First-principles data

We ran HSE06 on hexagonal LaAgSb (P6_3/mmc) and found that its shear modulus (Hill average) is 38.09 GPa, its Young's modulus (Hill average) is 95.32 GPa, its elastic constant C11 is 123.0 GPa, its elastic constant C12 is 53.74 GPa, its elastic constant C13 is 38.20 GPa and its elastic constant C33 is 84.02 GPa.

We ran rVV10 on YPdAl5 (P4/mmm) and found that its density of states within about 0.2 eV of the Fermi level is 0.319 states/eV per atom, its shear modulus (Hill average) is 57.93 GPa, its Young's modulus (Hill average) is 142.3 GPa, its elastic constant C11 is 183.7 GPa, its elastic constant C12 is 17.80 GPa and its elastic constant C13 is 51.33 GPa.

When Sc2Fe2Zn (Immm) is calculated with PET-OMat-S (machine-learned potential), the volume is 16.0 Å³ per atom.

We ran PBEsol+SOC on cubic perovskite BaRuO3 (Pm-3m) and found that its density of states within about 0.2 eV of the Fermi level is 0.612 states/eV per atom, its largest spin moment on one atom is 1.050 μB and its largest orbital moment on one atom, in size is 0.009 μB.

We ran r2SCAN on rhombohedral Pb3ZnTe4 (R-3m) and found that its density is 7.814 g/cm³, its mean distance to the nearest neighbour is 3.135 Å, its lattice constant a is 4.461 Å, its lattice constant c is 44.29 Å and its mean distance from the Zn site to its 6 nearest neighbours is 2.979 Å.

We ran r2SCAN-L on rhombohedral Pt4Cu3 (R3) (remark: doubtful: it includes the strain energy of another functional's geometry) and found that its formation energy is -0.11 eV per atom.

We ran TASK on tetragonal Cs2N3Cl (P4/mbm) and found that its mean electron effective mass is 1.15 electron masses.

We ran HSE06 on Ru5Mo3 (P4/mmm) (on the lattice of W5Mo3) and found that its calculated band gap is 0.00 eV.

When monoclinic Cd3Zn3SeTe5 (P2/m) (pressurized to 3 GPa) is calculated with r2SCAN, the longest distance from Zn to its first shell of neighbours is 3.025 Å and the change in volume is -5.359 %.

We ran r2SCAN+D3(BJ) on B3N2P (Fmm2) and found that its lattice constant a is 2.704 Å, its lattice constant b is 7.099 Å, its lattice constant c is 14.40 Å, its density is 2.197 g/cm³, its mean distance to the nearest neighbour is 1.509 Å and its shortest distance from P to its first shell of neighbours is 1.747 Å.

When trigonal Pt2Tl3 (P-3m1) is calculated with PET-OMat-S (machine-learned potential), the lowest optical phonon at the zone centre (negative if imaginary) is 51.74 cm⁻¹.

We ran PBEsol on trigonal Mn2FePt9 (P-3m1) and found that its net magnetic moment is 1.07 μB per atom.

When Zr2PdS6 (P-1) is calculated with MS-B86bl (remark: doubtful: it includes the strain energy of another functional's geometry), the formation energy is -1.00 eV per atom.

We ran HSE06 on tetragonal Sr2NiSO6 (I4/m) and found that its net magnetic moment is 0.20 μB per atom.

We ran HSEsol on orthorhombic Ce2Cu2O2TeS (Imma) and found that its largest spin moment on one atom is 0.964 μB.

When monoclinic BaCuIn (C2/m) is calculated with PET-OMat-S (machine-learned potential), the bulk modulus is 32 GPa.

We ran optB88-vdW on monoclinic In3GaNSb3 (Pm) (remark: doubtful: it includes the strain energy of another functional's geometry) and found that its formation energy is 0.01 eV per atom.

We ran LDA on a 2D form of ScSbSe3 (biaxial in-plane strain ε = +1.6%) (remark: doubtful) and found that its electron affinity is 5.50 eV.

We ran MS1 on tetragonal Pu (I4/mmm) and found that its volume is 18.6 Å³ per atom. Experimentally, Pu (P21/m) has a volume of 20.04 Å³/atom (diffraction).

When cubic Li2PtBr6 (Fm-3m) is calculated with SevenNet-0+D3(BJ) (machine-learned potential), the lowest optical phonon at the zone centre (negative if imaginary) is -222.7 cm⁻¹.

When rhombohedral Sc4Ir3 (R-3m) (-0.5% [11-20] uniaxial strain) is calculated with r2SCAN, the density of states within about 0.2 eV of the Fermi level is 0.577 states/eV per atom, the energy relative to the unstrained cell is 0.177 meV/atom and the uniaxial stress, positive in tension is -0.648 GPa.

When hexagonal YTeF (P6_3/mmc) is calculated with EV93, the hole mass (harmonic mean over directions) is 0.331 m_e.

When La2Pd2Ag (Cmmm) (-3% biaxial strain in the (001) plane, other dimensions held) is calculated with vdW-DF-cx, the density of states within about 0.2 eV of the Fermi level is 0.683 states/eV per atom.

When AgSn2Bi (P21/m) is calculated with r2SCAN (remark: doubtful: it includes the strain energy of another functional's geometry), the formation energy is 0.17 eV per atom.